First-principles data

Within LDA, a Re-for-Ni substitution (Re_{Ni}) in B2 AlNi (1 out of 16) is found to have a substitutional energy of 1.5 eV.
an AsBi2Te(10-10) slab (R-3m, No. 166) (7.8 Å thick film) was studied in HSE06 (remark: doubtful: it includes the strain energy of another functional's geometry), where its γ_surf equals 0.3 J/m^2.
Within HSE06, a Zr-for-Ti substitution (Zr_{Ti}) (next to 4 Ga and 8 Ti) in GaTi2 (Cmcm, No. 63) (1 out of 24) is found to have a density of states N(E) averaged over approximately EF ± 0.4 eV of 0.587 states/eV per atom.
Within r²SCAN+D4, a neutral vacant S site (Va_{S}) in Cd2OS (Pnma, No. 62) (pure-element reservoirs, 32-atom supercell) is found to have a formation energy E_f of 2.4 eV.
Within HSE06, a P-for-S substitution (P_{S}) (4-fold site) in S4Sc3 (P-1, No. 2) (1 out of 16) is found to have a substitutional energy of 1.5 eV.
Within r²SCAN+SOC, a neutral vacant Lu site (Va_{Lu}) in LuMoO6Ra2 (Fm-3m, No. 225) (40-atom supercell) is found to have a density of states N(E) averaged over approximately EF ± 0.4 eV of 0.159 states/eV per atom.
Within TASK, CoF6Pt (P-31c, No. 163) is found to have a maximum atom-resolved spin moment of 2.831 μ_B.
Within PBEsol+SOC, the (100) surface of Co2Pt (Pnma) (5.1 Å film) is found to have a magnetic moment per atom of 1.4 Bohr magnetons per atom.
Hf substituting for Nb in Nb2Co2GaSb (I-42d) (1 in 8) was studied in r²SCAN, where its lattice parameter along the a axis equals 5.837 Å, its cell length c equals 11.63 Å, its doped-site bond distance d_avg, averaged over the 10 nearest neighbours equals 2.786 Å and its ΔV/V (per-atom volumes) equals 0.940 %.
Al4C4SiV7 (Aem2, No. 39) (pair in the far arrangement) was studied in HSE06, where its density of states N(E) averaged over approximately EF ± 0.4 eV equals 0.398 states/eV per atom.
Within r²SCAN+SOC, CaP2Ru2 (I4/mmm, No. 139) is found to have a density of states N(E) averaged over approximately EF ± 0.4 eV of 0.284 states/eV per atom.
A neutral Ru antisite on the Ti site (Ru_{Ti}) in Al2IrRu3Ti2 (P4/mmm, No. 123) (32-atom supercell) was studied in r²SCAN, where its density of states N(E) averaged over approximately EF ± 0.4 eV equals 0.355 states/eV per atom.
a CuGaZr(010) slab (Pnma, No. 62) (4.1 Å thick film) was studied in r²SCAN, where its density of states N(E) averaged over approximately EF ± 0.2 eV equals 0.820 states/eV per atom.
Within PET-OMat-S (machine-learned potential), HfTaGe (P4/nmm) is found to have a volume per atom of 18 Å3/atom.
The (100) surface of Au2Cu2SnBi (I4mm) (8.4 Å film) was studied in r²SCAN+rVV10, where its work function Φ equals 4.5 eV.
Within r²SCAN, an Au3TiZn3(0001) slab (R-3, No. 148) (12.0 Å thick film) (remark: doubtful) is found to have a γ_surf of 1.2 J/m^2.
Within SevenNet-l3i5 (machine-learned potential), Al8CoCu2 (C2/m, No. 12) is found to have a ΔEf of -0.2 eV per atom.
A Ga-for-Cd substitution (Ga_{Cd}) in ordered Cd0.25Hg0.5Zn0.25S (P3m1, No. 156) (1 out of 4) was studied in GGA-PBEsol, where its calculated energy gap between occupied and unoccupied states equals 0.000 eV.
Within GGA-PBEsol, an AuBaO2(11-20) slab (R-3m, No. 166) (10.4 Å thick film) is found to have a work function Φ of 4.5 eV.
A neutral vacant Nb site (Va_{Nb}) in C6Nb2Ta3V (C2/m, No. 12) (pure-element reservoirs, 36-atom supercell) was studied in TM (remark: doubtful: it includes the strain energy of another functional's geometry), where its formation energy E_f equals 4.7 eV.
As measured, bulk V2O5 (Pmmn) has a smallest direct gap of 2.3 eV (powder, diffuse reflectance). Within HISS, the (100) surface of α-V2O5 (Pmmn) (3.5 Å film) is found to have a calculated minimum direct band gap of 4.910 eV.
A Ni-for-Zn substitution (Ni_{Zn}) in Ag5SbZn (P4/mmm, No. 123) (1 out of 4) was studied in PET-OMat-S (machine-learned potential), where its substitutional energy equals 0.9 eV.
Within rSCAN, Al4Co8NbTi3 (Pm-3m, No. 221) is found to have a magnetic moment per atom of 0.3 Bohr magnetons per atom.
Within r²SCAN, a neutral vacant Au site (Va_{Au}) in AuC2SiTa4 (P-6m2, No. 187) (pure-element reservoirs, 32-atom supercell) is found to have a formation energy E_f of 2.4 eV.